Calculated properties

Formula & Space group & System & expt. & Method & Remark & Maximum zone-center phonon frequency (no LO-TO splitting) [1/cm] \\
\hline
ZnSiN2 (zinc silicon nitride) & R-3m & - & - & PET-OMat-S (machine-learned potential) & without LO-TO splitting & 709 \\
NiPtCuAl & Pmmm & - & - & HSE & without LO-TO splitting & 290 \\
RbBrF & I4/mmm & - & - & PET-MAD-S 1.6 (machine-learned potential) & without LO-TO splitting & 301 \\
CsNbS2 & P-6m2 & - & - & GGA-PBEsol & without LO-TO splitting & 399 \\
Ca3GaAsO3 & P6_3/mmc & - & - & r²SCAN & without LO-TO splitting & 856 \\
Sn2TiTe6 & R-3 & - & - & rVV10 & doubtful: it relaxed to a cell whose proportions differ from the given one's by over 8%; without LO-TO splitting & 216 \\
hexagonal diamond silicon & P6_3/mmc & uniaxially strained by +0.5% along [0001] & unstrained Si (4-layer polytype, P63/mmc): highest zone-centre phonon 516 cm⁻¹ (powder, Raman at room temperature) & GFN1-xTB (tight binding) & without LO-TO splitting & 438 \\
In4GaAs3Sb2 & R3m & +1.5% biaxial strain parallel to (11-20) & - & PET-OMAD-S (machine-learned potential) & without LO-TO splitting & 212 \\